Simulation summary

compound, space group, case, theory, remark, result, experiment
Ba2La4FeCo, R3m, 1 + 1 superlattice, WC, doubtful: it includes the strain energy of another functional's geometry, heat of formation 0.1 eV/atom, -
FeZnZr2, P4/mmm, -, r²SCAN, -, reflectance at 589 nm 47.99 %; index of refraction at 589 nm 3.428; extinction coefficient at 589 nm 2.600; index of refraction at 193 nm 1.257; extinction coefficient at 193 nm 2.327, -
AuCdSc, P4/mmm, -, r²SCAN, -, heat of formation -0.5 eV/atom, -
CaMgPN3, Cm, 2 + 2 superlattice, RS-DDH, "doubtful: differences from other cells or methods may come from unequal k-meshes, smearings or other settings", calculated E_gap 4.8 eV, -
CrRu2Zn2, I4/mmm, -, HSE06, -, calculated E_gap 0.0 eV, -
O3SnZn, -, "nanosheet, 2L, θ = 180°, O aligned over a deeper O atom", LDA, -, vacuum work function 5.6 eV, -
CrMnO4, Cmcm, -, MACE-MPA-0 (machine-learned potential), not the ground state, volume per atom 14 Å³/atom, "volume = 12.84 Å³/atom (298 K, diffraction)"
AlGaN2, R3m, 2:2 superlattice, GGA-PBEsol, -, volume per atom 11 Å³/atom, -